Simulation summary

| formula | space group | system | theory | remark | result | observed |
|---|---|---|---|---|---|---|
| rock-salt lead selenide | Fm-3m, no. 225 | - | BLYP | negative for an imaginary frequency, so the structure is unstable in this method | TO(Γ) frequency -37.8 cm-1 | zone-centre TO phonon 44 cm⁻¹ (NaCl type, 77 K) |
| double perovskite Ca2AlTaO6 | - | - | revPBE | - | static ε_r 26.3 | Ca(Al0.5Ta0.5)O3 (alloy, perovskite, P21/c): static permittivity 20 (ceramic, microwave frequency) |
| Heusler Rh2MnGe | - | - | PBE0 | - | net spin moment 1.26 μB/atom | net moment 1.16 μB/atom |
| cubic zirconium nitride | - | - | revPBE+D3 | - | G_iso 161 GPa; isotropic modulus of elasticity E 402 GPa; isotropic transverse contraction ratio 0.250; C11 598 GPa; C12 102 GPa; C13 102 GPa | shear modulus 159 GPa (NaCl type), Young's modulus 500 GPa (cubic), Poisson's ratio 0.25, C11 471 GPa (rock salt), C12 88 GPa (295 K, neutron scattering) |
| NaI | Fm-3m | - | HSEsol | - | mean atomic volume 32.8 Å³/atom | volume 33.90 Å³/atom (diffraction) |
| lacunar spinel GaV4Se8 | F-43m | - | DFT (PBE) | - | mean atomic volume 20.6 Å³/atom | volume 20.02 Å³/atom (diffraction) |
| perovskite potassium zinc fluoride | - | - | hybrid DFT (HSE06) | - | formation energy per atom -2.71 eV per atom | - |
| B1 lanthanum phosphide | - | - | PBE+D3 | - | formation energy per atom -1.59 eV per atom | formation enthalpy -72.2 kcal/mol (NaCl type) |
| orthorhombic zinc monoantimonide | - | - | vdW-DF-cx | - | lattice parameter a 6.184 Å; unit cell dimension b 7.695 Å; lattice parameter c 8.063 Å | a = 6.205, b = 7.746, c = 8.103 Å (orthorhombic ZnSb, 300 K, powder XRD, on the paper's own axes) |
| empressite (AgTe) | - | - | DFT (r2SCAN) | - | formation energy per atom -0.07 eV per atom | - |
| Na2MoO4 | Fd-3m | - | r2SCAN0 | - | lattice parameter a 9.023 Å | a = 9.12 Å (spinel) |
| B6P | R-3m | on the r2SCAN structure | HISS | - | calculated band gap 3.50 eV | band gap 3.3 eV (boron carbide type, 300 K, indirect, E perpendicular to c, optical absorption) |
| CrAs | Pnma | - | PBE0 | - | C33 153 GPa; C44 104 GPa; C66 54.8 GPa | - |
| zircon-type gadolinium vanadate | - | - | DFT (LDA) | - | G_iso 49.0 GPa; isotropic modulus of elasticity E 132 GPa; isotropic transverse contraction ratio 0.349; C11 262 GPa; C12 53.7 GPa; C13 91.0 GPa | - |
| alpha-tin monosulfide | Pnma, no. 62 | - | vdW-DF3-opt2 | - | formation energy per atom -0.54 eV per atom | formation enthalpy -100 kJ/mol (298 K) |
| Ru2Ge3 | P-4c2 | - | vdW-DF-cx | - | lattice parameter a 5.722 Å; lattice parameter c 9.248 Å | a = 5.67, c = 9.184 Å (diffraction) |
| dysprosium gallium garnet (Dy3Ga5O12) | - | - | hybrid DFT (HSE06) | - | clamped-ion dielectric permittivity ε(∞) 3.67 | - |
| orthorhombic SiP | Cmc21 | on the r2SCAN+rVV10 structure | RPA | - | E_coh 4.09 eV per atom | - |
| tetragonal bismuth oxybromide | P4/nmm, no. 129 | cell and ions relaxed in r2SCAN+rVV10 | G₀W₀@HSE06 | - | calculated minimum direct band gap 4.14 eV | smallest direct gap 3.0 eV (293 K, optical absorption) |
| HfAu3 intermetallic | Pmmn, no. 59 | - | B3LYP | - | formation energy per atom -0.47 eV per atom | - |
| zabuyelite (lithium carbonate) | - | - | BLYP | - | formation energy per atom -2.00 eV per atom | formation enthalpy -1200 kJ/mol (thermochemical compilation) |
| thorium sesquisulfide (Th2S3) | Pnma, no. 62 | - | r2SCANh | - | mean atomic volume 23.4 Å³/atom | volume 23.61 Å³/atom (diffraction) |
| neodymium orthoferrite (NdFeO3) | Pnma, no. 62 | - | DFT (PBE) | 4f moments left out | local spin moment on Fe 3.56 μB | ordered moment 4.57 μB (for Fe, 43 K) |
| post-perovskite CaPtO3 | - | - | PBE0 | - | mean atomic volume 11.3 Å³/atom | volume 11.40 Å³/atom (diffraction) |